r2SCAN meta-GGA run on Pb₃HgSe₂Te₂ (P3m1, No. 156) finished: volume = 40.1 Å³/atom
DFT-LDA run on Co₂NiAl (P4/mmm, No. 123) finished: volume = 10.6 Å³/atom
r2SCAN meta-GGA run on zinc telluride, at 4 GPa (remark: doubtful) finished: mean lattice thermal conductivity at 300 K = 23.38 W/(m K), mean lattice thermal conductivity at 300 K with a single isotope of each element = 24.96 W/(m K); vs experimental value: ZnTe (F-43m) at ambient pressure: thermal conductivity = 18 W/(m K) (300 K)
HISS run on GaB₄P₄Sb (I-4, No. 82) finished: calculated smallest direct gap = 2.727 eV
SevenNet-l3i5 (machine-learned potential) run on LaPdAgGa₂ (I-4m2, No. 119) finished: elastic constant C44 = 25.40 GPa, Poisson's ratio (Hill average) = 0.398, longitudinal speed of sound in a polycrystal = 3.651 km/s, transverse speed of sound in a polycrystal = 1.505 km/s, elastic Debye temperature = 184.6 K
DFT (PBEsol) run on ordered Al₀.₅In₀.₅GaS₂Se (P1, No. 1), +2.4% uniaxial strain along [010] finished: energy relative to the unstrained cell = 1.687 meV/atom, uniaxial stress, positive in tension = 0.949 GPa
PET-OMAD-S (machine-learned potential) run on Sn₃CSi₂ (Imm2, No. 44) finished: formation energy = 0.42 eV/atom
DFT (PBEsol) run on CuBi₂VO₆ (C2/m, No. 12) (remark: without LO-TO splitting) finished: highest zone-center phonon frequency = 645 cm-1
r2SCAN+rVV10 run on Pb₂SnBr₆ (R-3m, No. 166), at 1 GPa (remark: without LO-TO splitting) finished: highest zone-center phonon frequency = 166 cm-1
SCAN run on Ag2InSnSb2 (R3m) finished: density of states within about 0.2 eV of the Fermi level = 0.387 states/eV per atom
DFT (PBEsol) run on In₂SnPb (I-4m2, No. 119), +2% uniaxial strain along [010] finished: volume = 27.2 Å³/atom
HISS run on ordered Cs₀.₂₅K₀.₇₅H (I4/mmm, No. 139), +2.4% biaxial strain in the (001) plane, other dimensions held finished: calculated band gap = 4.00 eV
DFT-LDA run on Co₂NiAl₃ (C2/m, No. 12), -3% biaxial strain in the (001) plane finished: density of states within about 0.2 eV of the Fermi level = 0.416 states/eV per atom
r2SCAN meta-GGA run on cesium iodate (R3m, No. 160) finished: lattice constant a = 6.632 Å, lattice constant c = 8.116 Å, density = 4.960 g/cm³, mean distance to the nearest neighbour = 2.096 Å; vs experimental value: a = 6.605, c = 8.087 Å (296 K, diffraction); CsIO3 (cubic, Pm-3m): density = 4.85 g/cm³
PET-MAD-S 1.6 (machine-learned potential) run on AgInTe₂O₈ (C2/m, No. 12), +1.5% biaxial strain in the (001) plane (remark: doubtful: it relaxed to a cell whose proportions differ from the given one's by over 8%; without LO-TO splitting) finished: highest zone-center phonon frequency = 820 cm-1
EAM (force field) run on W2Cu (P-3m1) (remark: without LO-TO splitting) finished: highest zone-center phonon frequency = 237 cm-1
r2SCAN meta-GGA run on Cu2GaAlO4 (P-6m2) finished: lowest optical phonon at the zone centre (negative if imaginary) = 36.33 cm⁻¹, mean lattice thermal conductivity at 300 K = 31.94 W/(m K), lattice thermal conductivity along the c axis at 300 K = 39.66 W/(m K), mean lattice thermal conductivity at 300 K with a single isotope of each element = 32.47 W/(m K)
mBEEF run on cubic double perovskite Ba₂ScTaO₆ finished: calculated band gap = 3.63 eV; vs experimental value: band gap = 4.66 eV (powder, diffuse reflectance)
DFT (PBEsol) run on ordered Mg₀.₇₅Hg₀.₂₅O (Imm2, No. 44) finished: hole mass (harmonic mean over directions) = 1.984 m_e, shear modulus (Hill average) = 23.55 GPa, Young's modulus (Hill average) = 66.37 GPa, Poisson's ratio (Hill average) = 0.409, longitudinal speed of sound in a polycrystal = 5.244 km/s
SevenNet-l3i5 (machine-learned potential) run on strontium hexafluorozirconate (Fm-3m, No. 225) finished: formation energy = -3.86 eV/atom
SevenNet-0 (machine-learned potential) run on PdCo₈ (I4/mmm, No. 139) (remark: without LO-TO splitting) finished: highest zone-center phonon frequency = 264 cm-1
MACE-MPA-0 (machine-learned potential) run on Pb₄CdTe₅ (I4/mmm, No. 139) finished: formation energy = -0.40 eV/atom
HSE06 hybrid DFT run on PdSb2 (Pnnm), +2.4% uniaxial strain along [010], other dimensions held finished: lowest optical phonon at the zone centre (negative if imaginary) = 69.65 cm⁻¹
PET-OMat-S (machine-learned potential) run on HfTiSi (P-62m, No. 189) (remark: without LO-TO splitting) finished: highest zone-center phonon frequency = 433 cm-1